Simulation summary

- hexagonal Hf2 O1 Si1 [P63/mmc], (0001) plane strained biaxially by +0.5%: PET-OMat-S (machine-learned potential) V/N 15 A^3/atom
- tetragonal Au1 Cd2 In1 S4 [I-42m]: SevenNet-0 (machine-learned potential) (remark: without LO-TO splitting) highest phonon wavenumber at q = 0 (without LO–TO splitting) 267 1/cm
- hexagonal Al1 C1 O1 Sc1 [P63mc], uniaxial strain ∥ [1-100]: +0.8%: r²SCAN strain energy 0.692 meV per atom, uniaxial stress σ (positive in tension) 2.534 GPa
- trigonal Al4 Ga2 N5 P1 [P3m1]: r²SCAN DOS within ~0.4 eV of E_F 0.043 states/eV per atom
- cubic Cs1 P2 V1 [Fd-3m]: PET-OMAD-S (machine-learned potential) shear modulus (VRH average) 3.94 GPa, E_VRH 11.50 GPa, elastic stiffness c11 48.83 GPa, elastic stiffness c12 42.92 GPa, elastic stiffness c44 4.78 GPa, ν_H 0.457
- hexagonal Mo1 N1 [P63/mmc], (10-10) plane strained biaxially by -2.4%: r²SCAN V/N 10 A^3/atom [measured: unstrained Mo1 N1 (P63mc): volume = 10.01 Å³/atom (diffraction)]
- cubic CaGeO3 perovskite: GGA-PBEsol minimum optical phonon frequency ω_min at the Γ point (imaginary modes negative) 110.2 1/cm
- rhombohedral Lu1 Na1 S2 [R-3m]: HSE calculated VBM–CBM gap 3.2 eV
- Ga2Al5P4Bi3 [R3m]: PET-MAD-S 1.6 (machine-learned potential) formation energy from the elements -0.3 eV per atom
- Pt8Co2ZnHg [I4/mmm]: GGA-PBEsol (remark: without LO-TO splitting) highest phonon wavenumber at q = 0 (without LO–TO splitting) 249 1/cm
- Nb4Mo3Pt [Pmmm], +4.5% biaxial strain in the (001) plane, other dimensions held: GGA-PBEsol (remark: without LO-TO splitting) highest phonon wavenumber at q = 0 (without LO–TO splitting) 215 1/cm
- Li8Po3Te [Pm-3m]: r²SCAN average ε_∞ 5.088, static refractive index n(0) averaged over directions 2.256, n_e − n_o 0.000
- tetragonal Pd5 Se2 Sn1 [I4/mmm], (001) plane strained biaxially by -3%: r²SCAN+D3(BJ) (remark: without LO-TO splitting) highest phonon wavenumber at q = 0 (without LO–TO splitting) 244 1/cm
- tetragonal Pt2 Sc1 Sn1 [P4/mmm]: DFT-LDA minimum optical phonon frequency ω_min at the Γ point (imaginary modes negative) 26.32 1/cm
- orthorhombic Cu2 Hg1 Se2 Te2 Zr1 [Fmm2], (100) plane strained biaxially by +1%: HSE calculated smallest direct gap 1.163 eV, strain energy 1.314 meV per atom, average in-plane stress (σ_xx + σ_yy)/2 (tensile > 0) 0.758 GPa
- rhombohedral Li1 N1 Se1 Th1 [R-3m]: r²SCAN+D4 V/N 19 A^3/atom